First-principles data

When γ-CuI (F-43m) is calculated with revTPSS, the volume per atom is 26.9 Å3/atom. In experiments on it, the volume is 27.74 Å³/atom (diffraction). We ran HSE06@PBE on ordered Ge0.5Si2.5N4 (Pm) (-0.75% biaxial strain parallel to (100)) and found that its calculated band gap Eg is 5.82 eV. We ran LDA on MoVS4 (P-6m2) and found that its electronic DOS in a window of about ±0.2 eV centered on the Fermi energy is 0.493 states/eV per atom, its electron spin polarization in an energy window around EF is -13.28 % and its maximum local spin moment is 0.252 Bohr magnetons. We ran PBE on KCsClI (R3m) and found that its single-crystal elastic constant C33 is 17.55 GPa, its single-crystal elastic constant C44 is 8.17 GPa, its Poisson's ratio (Hill) is 0.285, its vL (polycrystal) is 2.453 km s⁻¹, its polycrystalline shear wave velocity is 1.345 km s⁻¹ and its θD from the mean sound velocity is 125.4 K. We ran PBEsol on Ge7Si5 (Cm) and found that its hole eff. mass (directional harmonic avg.) is 0.127 mₑ. When bct Sn (I4/mmm) is calculated with PBE+D3(BJ), the volume per atom is 27.3 Å3/atom. In the lab, it shows a volume of 29.51 Å³/atom (diffraction). We ran PBEsol on ordered Sn1.5Ge1.5N4 (Pm) (-2% biaxial strain parallel to (001)) and found that its strain energy Es is 7.623 meV per atom and its mean in-plane stress (negative in compression) is -4.314 GPa. When Zn3Mn (R-3m) is calculated with PET-OMat-S (machine-learned potential) (remark: not the ground state), the enthalpy of formation is 0.07 eV atom⁻¹. We ran PBEsol on WAl (Cmmm) (same cell size and shape as TiW) and found that its mean distance to the closest neighbouring atom is 2.712 Å and its ⟨d⟩ from the Al site to its 8 NNs is 2.729 Å. When a 2D slab of Bi2Sb2Te3Se3 is calculated with r2SCAN+D3(BJ), the conduction band minimum below the vacuum level is 4.84 eV. We ran PBE+D3(BJ) on Bi2TlRbO4 (C2) (uniaxial strain ∥ [100]: +2%) and found that its hole eff. mass (directional harmonic avg.) is 1.881 mₑ. We ran r2SCAN on WTaS4 (P-3m1) and found that its calculated band gap Eg is 0.00 eV. When CdZnF4 (Cmmm) (-2% uniaxial strain along [100]) is calculated with GW (G₀W₀@PBE), the calculated min. direct gap is 6.134 eV. When Zr2SrBaS6 (P-6m2) (same cell size and shape as BaSrTi2S6) is calculated with PBE, the mean distance to the closest neighbouring atom is 2.690 Å and the ⟨d⟩ from the Zr site to its 6 NNs is 2.524 Å. We ran PBE on defect stannite In2ZnSe4 (I-42m) and found that its cell length a is 5.874 Å, its lattice constant c is 11.57 Å, its mass per unit volume is 5.084 g/cm3 and its mean distance to the closest neighbouring atom is 2.541 Å. In the lab, In2ZnSe4 (I-42m) shows a = 5.71, c = 11.449 Å (defect zincblende, MgIn2Te4 type). In the lab, In2ZnSe4 (defect chalcopyrite, I-4) shows a density of 5.44 g/cm³. When Bi2RuAlO6 (R-3) is calculated with r2SCAN, the volume per atom is 11.7 Å3/atom. When a sheet of Ge2SSe (+2% biaxial strain in its plane) is calculated with r2SCAN (remark: doubtful: it relaxed to a cell whose proportions differ from the given one's by over 8%), the strain energy Es is 4.987 meV per atom and the mean normal membrane stress (tension positive) is 0.867 N/m. We ran PBE on TaSi5C5Sn (Cm) and found that its electronic DOS in a window of about ±0.4 eV centered on the Fermi energy is 0.179 states/eV per atom. When calcite-type NaNO3 (P = 4 GPa) is calculated with PET-OMat-S (machine-learned potential), the volume per atom is 11.6 Å3/atom. In the lab, NaNO3 (R-3c) at ambient pressure shows a volume of 12.50 Å³/atom (diffraction). When AlGa2Sc3N6 (P3m1) (+1.5% biaxial strain parallel to (0001)) is calculated with MACE-MPA-0 (machine-learned potential), the volume per atom is 13.1 Å3/atom. When PbLi (P4/mmm) is calculated with r2SCAN, the electronic DOS in a window of about ±0.2 eV centered on the Fermi energy is 0.335 states/eV per atom, the mean Fermi velocity ⟨vF⟩ is 14.12 10⁵ m/s, the Voigt–Reuss–Hill shear modulus is 13.70 GPa, the polycrystalline Young's modulus (Hill) is 36.41 GPa, the single-crystal elastic constant C44 is 16.50 GPa and the Poisson's ratio (Hill) is 0.329. We ran PBEsol on Au3CuBi4 (P2/m) and found that its ⟨d⟩ from the Bi site to its 6 NNs is 2.944 Å. We ran PBEsol on Nb2SnPbO6 (P4/mmm) (+0.8% biaxial strain parallel to (100)) and found that its volume per atom is 13.2 Å3/atom. We ran SevenNet-0 (machine-learned potential) on B4 MgO and found that its volume per atom is 12.2 Å3/atom. Measurements on MgO (Fm-3m) find a volume of 9.35 Å³/atom (300 K, diffraction). We ran SevenNet-l3i5 (machine-learned potential) on InCoAu2 (P3m1) and found that its enthalpy of formation is 0.26 eV atom⁻¹. We ran WC on Hf3SiO8 (P2/m) (P = 3 GPa) and found that its CBM effective mass is 0.61 mₑ. We ran PBEsol on calcite-type GaBO3 and found that its frequency of the lowest Γ-point optical mode (negative values denote imaginary frequencies) is 214.0 cm^-1. When PtNi2Co (P2/m) is calculated with PBEsol, the mass per unit volume is 13.10 g/cm3, the mean distance to the closest neighbouring atom is 2.542 Å, the cell length a is 4.371 Å, the b is 2.598 Å, the lattice constant c is 4.387 Å and the conventional unit-cell parameter β is 109.0 degrees. We ran PET-OMAD-S+D3(BJ) (machine-learned potential) on TiZrPb2O6 (P4mm) (uniaxial strain ∥ [110]: -1%) (remark: doubtful: it relaxed to a cell whose proportions differ from the given one's by over 8%) and found that its strain energy Es is 0.762 meV per atom and its uniaxial stress σ (positive in tension) is -1.832 GPa. When AuKSeO6 (P312) (P = 8 GPa) is calculated with PBEsol+D3, the volume per atom is 12.9 Å3/atom. When Co3Cu5 (P-6m2) is calculated with PBE, the mass per unit volume is 8.140 g/cm3, the mean distance to the closest neighbouring atom is 2.320 Å, the cell length a is 4.047 Å, the lattice constant c is 7.113 Å and the average first-shell bond length around the Co site is 2.534 Å. We ran PBE+D3(BJ) on InGaAl8Sb10 (Cm) and found that its hole eff. mass (directional harmonic avg.) is 0.136 mₑ.